Calculated properties

At the SevenNet-0 (machine-learned potential) level, cubic CsPbF3 (Pm-3m) shows a cell volume per atom of 23.5 Å³ per atom. As measured, CsPbF3 (Pm-3m) has a volume of 21.77 Å³/atom (diffraction).

At the Stillinger-Weber (force field) level, ZnTe (#186) shows a cell volume per atom of 28.4 Å³ per atom. Experimentally, ZnTe (F-43m) has a volume of 28.08 Å³/atom (diffraction).

At the DFT-PBEsol level, CaZn2P2 (P-3m1) (-1% biaxial strain in the (0001) plane) shows a cell volume per atom of 18.3 Å³ per atom. As measured, unstrained CaZn2P2 (P-3m1) has a volume of 19.31 Å³/atom (diffraction).

According to r2SCAN+rVV10, Nb2O5 (#59) has a cell volume per atom of 13.9 Å³ per atom. In the lab, Nb2O5 (C2/c) shows a volume of 11.91 Å³/atom (diffraction).

At the DFT-PBEsol level, As3Fe2AlO9 (#65) shows a cell volume per atom of 10.2 Å³ per atom.

At the optB88-vdW level, HfZrTi2S8 (#156) (+4.5% biaxial strain in the (0001) plane) shows a cell volume per atom of 22.3 Å³ per atom.

At the SevenNet-0 (machine-learned potential) level, TaSbS5 (#63) shows a cell volume per atom of 34.5 Å³ per atom.

At the vdW-DF level, Y4BiAsO4 (#12) (-1.5% uniaxial strain along [010]) shows a cell volume per atom of 20.1 Å³ per atom.

According to DFT-PBE, ordered PbTe0.5S0.5 (#166) (-1.5% biaxial strain in the (0001) plane) has a cell volume per atom of 30.5 Å³ per atom.

According to MACE-MPA-0 (machine-learned potential), RuCo2PdSi8 (#47) has a cell volume per atom of 14.2 Å³ per atom.

At the rVV10 level, SnSTe (P3m1) shows a cell volume per atom of 28.0 Å³ per atom.

According to PBE+U, Gd4ZrNiBi9 (#13) has a cell volume per atom of 29.1 Å³ per atom.

According to DFT-PBEsol, AsNbO4 (#65) has a cell volume per atom of 11.9 Å³ per atom.

According to rigid-ion Morse (force field), SnSi2GeO8 (P1) has a cell volume per atom of 16.6 Å³ per atom.

At the PET-OMat-S (machine-learned potential) level, RuNiCo3 (#107) shows a cell volume per atom of 11.6 Å³ per atom.

At the DFT-PBE level, δ-HfN (-1% uniaxial strain along [001]) shows a cell volume per atom of 11.6 Å³ per atom. In the lab, unstrained HfN (Fm-3m) shows a volume of 11.53 Å³/atom (diffraction).

At the PBE+D4 level, MgH4ZnO4 (#10) (+1.2% biaxial strain in the (100) plane) shows a cell volume per atom of 8.4 Å³ per atom.

According to DFT-PBE, TaNb2VO10 (#6) (at 4.5 GPa) has a cell volume per atom of 12.8 Å³ per atom.

According to DFT-PBE, hexagonal YAlO3 has a cell volume per atom of 12.0 Å³ per atom. Measurements on it find a volume of 12.34 Å³/atom (diffraction).

At the MACE-MPA-0 (machine-learned potential) level, RuGa3 (P42/mnm) shows a cell volume per atom of 18.2 Å³ per atom. In the lab, it shows a volume of 17.56 Å³/atom (diffraction).

According to DFT-PBEsol, InGaTe2 (I222) (+2.4% biaxial strain in the (001) plane) has a cell volume per atom of 29.0 Å³ per atom.

At the rVV10 level, CuF2 (#61) (-1% uniaxial strain along [100]) shows a cell volume per atom of 11.4 Å³ per atom. Measurements on unstrained CuF2 (P21/c) find a volume of 11.57 Å³/atom (diffraction).

At the DFT-PBEsol level, ordered KCl0.5Br0.5 (#12) shows a cell volume per atom of 32.8 Å³ per atom.

According to MACE-MPA-0 (machine-learned potential), AgAs2 (#58) (remark: doubtful: it relaxed to a cell whose proportions differ from the given one's by over 8%) has a cell volume per atom of 22.2 Å³ per atom.

According to optB88-vdW, W3TiSi5 (#8) has a cell volume per atom of 14.6 Å³ per atom.

At the DFT-PBE level, RuNiAl2 (#123) (+1.5% biaxial strain in the (001) plane) shows a cell volume per atom of 13.2 Å³ per atom.

At the PET-OMAD-S (machine-learned potential) level, ordered Zr0.5Ti0.5O2 (#115) (at 4 GPa) shows a cell volume per atom of 10.2 Å³ per atom.

According to DFT-r2SCAN, Ag4CuNiSn2 (Pmm2) has a cell volume per atom of 17.0 Å³ per atom.

At the DFT (LDA) level, InAlO3 (#167) shows a cell volume per atom of 9.7 Å³ per atom.

According to AM05, RbKAg2 (Fm-3m) (at 2 GPa) has a cell volume per atom of 30.4 Å³ per atom.

At the SevenNet-l3i5+D3(BJ) (machine-learned potential) level, ZnSiO3 (#44) (+2.4% uniaxial strain along [100]) shows a cell volume per atom of 9.0 Å³ per atom. As measured, unstrained ZnSiO3 (C2/c) has a volume of 11.05 Å³/atom (diffraction).

According to PET-OMat-S+D3(BJ) (machine-learned potential), NaNdS2 (#166) (-1% biaxial strain in the (0001) plane) has a cell volume per atom of 23.3 Å³ per atom.